With DFT-HSE06, we obtain for Lu<sub>2</sub>PdAg (P4/mmm, #123) (remark: without LO-TO splitting) a highest optical phonon frequency at Γ of 126 cm⁻¹.
Calculations on Cu<sub>3</sub>AsS<sub>4</sub> (P-43m, #215) (+1% (111) biaxial strain) with PET-MAD-S 1.6 (machine-learned potential) (remark: without LO-TO splitting) yield a highest optical phonon frequency at Γ of 315 cm⁻¹.
With DFT (LDA), we obtain for H<sub>3</sub>F<sub>2</sub> (P1, #1) (under 3 GPa) (remark: without LO-TO splitting) a highest optical phonon frequency at Γ of 4051 cm⁻¹.
Calculations on niobium arsenide (I4<sub>1</sub>md, #109) (-2.4% (100) biaxial strain) with DFT-PBEsol (remark: without LO-TO splitting) yield a highest optical phonon frequency at Γ of 284 cm⁻¹. When unstrained NbAs (non-centrosymmetric body-centred tetragonal (NbAs type), I41md) is measured, the highest zone-centre phonon is 268.2 cm⁻¹ (single crystal, 300 K, polarized micro-Raman).
With DFT-PBEsol, we obtain for K<sub>3</sub>RbZnAs<sub>2</sub> (R3m, #160) (remark: without LO-TO splitting) a highest optical phonon frequency at Γ of 323 cm⁻¹.
Calculations on Zr<sub>4</sub>S<sub>7</sub>Te (R3m, #160) (using the Sn<sub>4</sub>S<sub>7</sub>Te cell parameters) with DFT-HSE06 (remark: without LO-TO splitting) yield a highest optical phonon frequency at Γ of 326 cm⁻¹.
Calculations on TaTiMoP3 (R3) with DFT-PBEsol (remark: without LO-TO splitting) yield a highest optical phonon frequency at Γ of 400 cm⁻¹.
Calculations on AlB<sub>2</sub>PAs<sub>2</sub> (Imm2, #44) (+1.2% uniaxial deformation along [010]) with DFT-PBEsol (remark: without LO-TO splitting) yield a highest optical phonon frequency at Γ of 694 cm⁻¹.
Calculations on Na2AuF (R-3m) with DFT-PBEsol (remark: without LO-TO splitting) yield a highest optical phonon frequency at Γ of 285 cm⁻¹.
With MACE-MPA-0 (machine-learned potential), we obtain for TaNbTi (Imma, #74) (remark: without LO-TO splitting) a highest optical phonon frequency at Γ of 244 cm⁻¹.
Calculations on MoCoRh<sub>5</sub>Pb (Pmmm, #47) with DFT-PBEsol (remark: without LO-TO splitting) yield a highest optical phonon frequency at Γ of 246 cm⁻¹.
With DFT-PBEsol, we obtain for VPt (P2<sub>1</sub>/m, #11) (remark: doubtful: it relaxed to a cell whose proportions differ from the given one's by over 8%; without LO-TO splitting) a highest optical phonon frequency at Γ of 265 cm⁻¹.
With DFT-HSE06, we obtain for gamma-cesium lead triiodide (Pnma, #62) (remark: without LO-TO splitting) a highest optical phonon frequency at Γ of 115 cm⁻¹.
With DFT-PBEsol, we obtain for Mg2GeSe4 (Fd-3m) (remark: without LO-TO splitting) a highest optical phonon frequency at Γ of 307 cm⁻¹.
With DFT-HSE06, we obtain for HfNbC (Fmmm) (remark: without LO-TO splitting) a highest optical phonon frequency at Γ of 522 cm⁻¹.
Calculations on InGa2P2As (I-4m2) (at 1.5 GPa) with DFT-r2SCAN (remark: without LO-TO splitting) yield a highest optical phonon frequency at Γ of 363 cm⁻¹.
With DFT-r2SCAN, we obtain for thortveitite-type scandium pyrogermanate (+1.5% (100) biaxial strain) (remark: without LO-TO splitting) a highest optical phonon frequency at Γ of 1024 cm⁻¹.
Calculations on La<sub>2</sub>Ru<sub>3</sub>Pt (R-3m, #166) (using the La<sub>2</sub>Ru<sub>3</sub>Co cell parameters) with DFT-r2SCAN (remark: without LO-TO splitting) yield a highest optical phonon frequency at Γ of 240 cm⁻¹.
Calculations on Sr<sub>5</sub>SeS<sub>3</sub>Te (Cm, #8) with DFT-PBEsol (remark: without LO-TO splitting) yield a highest optical phonon frequency at Γ of 227 cm⁻¹.
Calculations on HfWSi (Pnma) with PET-OMAD-S (machine-learned potential) (remark: without LO-TO splitting) yield a highest optical phonon frequency at Γ of 413 cm⁻¹.
With DFT-PBEsol, we obtain for W<sub>2</sub>GaC (R3m, #160) (+2.4% biaxial strain parallel to (0001), zero out-of-plane strain) (remark: without LO-TO splitting) a highest optical phonon frequency at Γ of 627 cm⁻¹.
With PET-OMat-S (machine-learned potential), we obtain for SiSn (Cm, #8) (under 1.5 GPa) (remark: without LO-TO splitting) a highest optical phonon frequency at Γ of 451 cm⁻¹.
With PET-MAD-S 1.6 (machine-learned potential), we obtain for SnHgS<sub>2</sub> (P3m1, #156) (remark: without LO-TO splitting) a highest optical phonon frequency at Γ of 358 cm⁻¹.
With rigid-ion Morse (force field), we obtain for Ca<sub>2</sub>ZnO<sub>3</sub> (P2<sub>1</sub>/m, #11) (remark: without LO-TO splitting) a highest optical phonon frequency at Γ of 629 cm⁻¹.